HSE06@PBE gives a freestanding sheet of InGa<sub>5</sub>Te<sub>5</sub>Se (under an in-plane biaxial strain of +1.5%) (remark: doubtful) an electron affinity of 3.9 eV.
rSCAN predicts that intermetallic InSn (P3m1) has a volume of 27 Å³/atom.
SCAN gives YTaO4 (Cmmm) a theoretical band gap of 3.1 eV. Measurements on YTaO4 (P2/c) find an optical gap of 5.1 eV (at an unstated temperature, from absorption and luminescence, on a powder).
DFT-PBEsol predicts that ZnPtF6 (R-3) (+1% uniaxial strain along [11-20], other dimensions held) (remark: doubtful) has a mean electron mass of 2.60 m_e.
GFN1-xTB (tight binding) gives NbWS<sub>2</sub>Se<sub>2</sub> (P-6m2) a volume of 17 Å³/atom.
DFT-PBE predicts that RuCo4Si10 (Immm) has a volume of 13 Å³/atom.
DFT-r2SCAN predicts that Ca<sub>2</sub>H<sub>3</sub>PO<sub>6</sub> (P-62m) (ε = +3.6% along [0001], all other strain components zero) has a mean electron mass of 0.60 m_e.
DFT-PBEsol gives PbCuO<sub>2</sub> (lead copper oxide) (P4/mmm) a bulk modulus of 124 GPa.